Calculations on YAlN2 (P4/mmm) with DFT (PBEsol) (remark: without LO-TO splitting) yield a highest Γ-point phonon frequency of 610 cm⁻¹.

Calculations on α-AlLiO2 (+0.5% biaxial strain in the (0001) plane) with PET-OMat-S (machine-learned potential) (remark: without LO-TO splitting) yield a highest Γ-point phonon frequency of 692 cm⁻¹.

With SevenNet-0 (machine-learned potential), we obtain for W4N3 (I4/mmm) (remark: without LO-TO splitting) a highest Γ-point phonon frequency of 457 cm⁻¹.

With MACE-MPA-0+D3(BJ) (machine-learned potential), we obtain for Ti3AlN (Pm-3m) (-3% uniaxial strain along [110]) (remark: without LO-TO splitting) a highest Γ-point phonon frequency of 572 cm⁻¹.

Calculations on Ti (P6/mmm) with DFT (PBEsol) (remark: without LO-TO splitting) yield a highest Γ-point phonon frequency of 223 cm⁻¹.

Calculations on AlIn2YN4 (I4/mmm) (at 8 GPa) with DFT (PBE) (remark: without LO-TO splitting) yield a highest Γ-point phonon frequency of 606 cm⁻¹.

Calculations on Si2N2O (Cmc21) (-3.6% biaxial strain in the (010) plane) with DFT (PBEsol) (remark: without LO-TO splitting) yield a highest Γ-point phonon frequency of 1094 cm⁻¹.

With MACE-MPA-0 (machine-learned potential), we obtain for InGa2AlS6 (R3) (remark: without LO-TO splitting) a highest Γ-point phonon frequency of 336 cm⁻¹.

Calculations on a freestanding sheet of ScInSTe2 (+2% biaxial strain in its plane) with DFT (PBEsol) (remark: without LO-TO splitting) yield a highest Γ-point phonon frequency of 262 cm⁻¹.

In the lab, unstrained Te (trigonal, P3121) shows a highest zone-centre phonon of 140 cm⁻¹ (300 K, Raman scattering). Calculations on Te-I (-2.25% uniaxial strain along [11-20], other dimensions held) with DFT (PBEsol) (remark: without LO-TO splitting) yield a highest Γ-point phonon frequency of 127 cm⁻¹.

Calculations on a freestanding sheet of GaSe with DFT-LDA (remark: without LO-TO splitting) yield a highest Γ-point phonon frequency of 316 cm⁻¹.

Calculations on ordered Zr0.5Ti0.5N (P4/mmm) with PET-MAD-S 1.6 (machine-learned potential) (remark: without LO-TO splitting) yield a highest Γ-point phonon frequency of 539 cm⁻¹.

With PET-OMAD-S (machine-learned potential), we obtain for GaAuPtLi (F-43m) (remark: without LO-TO splitting) a highest Γ-point phonon frequency of 352 cm⁻¹.

Calculations on ordered In1.5Al0.5O3 (R3) with DFT (PBE) (remark: without LO-TO splitting) yield a highest Γ-point phonon frequency of 607 cm⁻¹.

When BAs (zinc blende, F-43m) is measured, the highest zone-centre phonon is 697.7 cm⁻¹ (single crystal, Raman spectroscopy). With DFT (PBE), we obtain for w-BAs (remark: without LO-TO splitting) a highest Γ-point phonon frequency of 685 cm⁻¹.

With SevenNet-0 (machine-learned potential), we obtain for rock-salt InTe (+1% biaxial strain in the (001) plane) (remark: without LO-TO splitting) a highest Γ-point phonon frequency of 57 cm⁻¹.